Q: What does GGA-PBEsol give for γ-tellurium dioxide?
A: The theoretical lowest direct band-gap energy E_dir is 3.021 eV.
Measurements on TeO2 (alpha-TeO2 (paratellurite), P41212) find a smallest direct gap of 3.79 eV (powder, diffuse reflectance spectroscopy).

Task: estimate the GGA-PBEsol result for In4Ga4As4Bi3Sb in R3m (remark: doubtful).
Answer: second-order elastic constant C44 21.03 GPa, Poisson's ratio (Voigt–Reuss–Hill average) 0.365, isotropic aggregate V_P 3.297 km s⁻¹, S-wave velocity of the polycrystalline material 1.521 km s⁻¹ and elastic Debye temperature θ_D 165.1 K

Task: estimate the r²SCAN result for a (110)-oriented surface of cubic strontium chloride (17.1 Å film).
Answer: surface energy per unit area 0.33 J/m2

Task: estimate the GGA-PBE result for Sc2InN3 in C2/m.
Answer: a 16.78 angstrom, lattice parameter b 3.253 angstrom and unit cell dimension c 5.596 angstrom